Computed values

PBEsol+DMFT run on trigonal Ca3SnNb2O9 [P-3m1] finished: calculated bandgap = 0.00 eV
r²SCAN run on orthorhombic MgTi2O4 [Cmcm], (001)-plane biaxial strain: +3% finished: cell volume per atom = 10.2 Å³/atom
PET-OMAD-S (machine-learned potential) run on Nb4Cu3 [I4/mmm] finished: cell volume per atom = 15.0 Å³/atom
GGA-PBEsol run on NaCrTe2 [R-3m] finished: maximum site-projected spin moment = 3.066 μ_B
MACE-MPA-0 (machine-learned potential) run on Co6Sn5Al [Cmmm] finished: lowest zone-center optical phonon frequency (negative if imaginary) = 60.67 cm⁻¹
HSE run on PbZnSe2 [Pmmn] (remark: doubtful: the k-points may have missed a band edge, or a crossing of bands) finished: calculated bandgap = 0.71 eV
GGA-PBEsol run on CuGeF6 [R-3], on the lattice of CuSiF6 finished: magnetic moment per atom = 0.12 Bohr magnetons per atom
r²SCAN run on ZnPo [F-43m] finished: lattice constant a = 6.326 Å, ρ = 7.199 g/cm3, average nearest-neighbour interatomic distance = 2.739 Å, shortest interatomic distance involving Zn = 2.739 Å [experiment: a = 6.309 Å (X-ray powder diffraction), density 7.2 g/cm³ (sphalerite)]
r²SCAN run on TaMnNi2 [P4/mmm] finished: bulk elastic modulus = 201 GPa
GGA-PBEsol run on hexagonal LaGa2 [P6/mmm], (11-20)-plane biaxial strain: -2.4% finished: lowest zone-center optical phonon frequency (negative if imaginary) = 55.74 cm⁻¹
r²SCAN run on tetragonal Hf8Ru3Pd [P4/mmm] finished: N(E) within ~0.4 eV of EF = 0.849 states/eV per atom, arithmetic mean of the Voigt and Reuss shear moduli = 73.68 GPa, E_VRH = 190.5 GPa, second-order elastic constant C11 = 285.7 GPa, second-order elastic constant C12 = 87.98 GPa, second-order elastic constant C13 = 107.8 GPa
r²SCAN run on monoclinic Ag4SeF2 [P21/m] finished: ρ = 7.427 g/cm3, average nearest-neighbour interatomic distance = 2.320 Å, lattice constant a = 6.104 Å, unit-cell parameter b = 5.726 Å, c-axis lattice parameter = 7.566 Å, conventional unit cell angle β = 112.0 deg